{"compound": "GaNbC2", "space_group": "P63mc", "system": "+3% biaxial strain in the (11-20) plane", "method": "HSE06@PBE", "calculated band gap [eV]": 1.01}
{"compound": "BaIn2Al2", "space_group": "Imm2", "method": "PBE+D3", "density of states within about 0.2 eV of the Fermi level [states/eV per atom]": 0.267}
{"compound": "LaAu2Si2", "space_group": "I4/mmm", "system": "-0.5% biaxial strain in the (001) plane", "method": "r²SCAN", "density of states within about 0.2 eV of the Fermi level [states/eV per atom]": 0.257, "energy relative to the unstrained cell [meV/atom]": 0.470, "mean in-plane stress, positive in tension [GPa]": -0.844}
{"compound": "β-tin(II) selenide", "method": "rev-vdW-DF2", "lowest optical phonon at the zone centre (negative if imaginary) [cm⁻¹]": -44.79}
{"compound": "B2 FeTi", "measured": "volume = 13.18 Å³/atom (diffraction)", "method": "PBE", "volume [Å³/atom]": 12.9}
{"compound": "Al2TaNbO8", "space_group": "Cm", "system": "+3.6% biaxial strain in the (001) plane", "method": "r2SCAN+D3(BJ)-ATM", "remark": "doubtful", "hole mass (harmonic mean over directions) [m_e]": 3.727}
{"compound": "ClCu3S3Te", "space_group": "R3m", "method": "PBE", "remark": "doubtful", "hole mass (harmonic mean over directions) [m_e]": 0.937}
{"compound": "rock-salt InN", "space_group": "Fm-3m", "system": "-0.8% uniaxial strain along [001]", "method": "GFN1-xTB (tight binding)", "energy relative to the unstrained cell [meV/atom]": 0.703, "uniaxial stress, positive in tension [GPa]": -2.251}
{"compound": "MgInAlO4", "space_group": "R3m", "system": "at 4.5 GPa", "method": "PBE", "lowest optical phonon at the zone centre (negative if imaginary) [cm⁻¹]": 117.7, "mean electronic relative permittivity": 3.589, "long-wavelength refractive index (mean over directions)": 1.895, "birefringence (extraordinary less ordinary index)": -0.090}
{"compound": "Cr-Ga compound Cr2Ga", "space_group": "I4/mmm", "system": "using the Cr2Al cell parameters", "method": "SevenNet-l3i5 (machine-learned potential)", "lowest optical phonon at the zone centre (negative if imaginary) [cm⁻¹]": 103.7}
{"compound": "SnC3", "space_group": "P-4m2", "system": "+1.6% uniaxial strain along [001], other dimensions held", "method": "PBE", "energy relative to the unstrained cell [meV/atom]": 3.677, "uniaxial stress, positive in tension [GPa]": 7.473}
{"compound": "diamond (carbon)", "system": "-1.5% [110] uniaxial strain", "measured": "unstrained C (Fd-3m): volume = 5.67 Å³/atom (293 K, diffraction)", "method": "PBEsol", "volume [Å³/atom]": 5.6}
{"compound": "Ag-Cu-Sn compound AgCuSn", "space_group": "I4/mmm", "method": "PBEsol", "bulk modulus [GPa]": 100}
{"compound": "As4Co4Cu4LaY", "space_group": "Pm", "method": "r²SCAN", "remark": "doubtful: it includes the strain energy of another functional's geometry", "formation energy [eV/atom]": -0.41}
{"compound": "Al2As3Ga2Sb", "space_group": "Amm2", "method": "HSE06", "calculated band gap [eV]": 1.11}
{"compound": "cubic perovskite RbZnF3", "space_group": "Pm-3m", "system": "+0.5% biaxial strain in the (111) plane", "method": "WC+SOC", "remark": "doubtful", "hole mass (harmonic mean over directions) [m_e]": 1.151}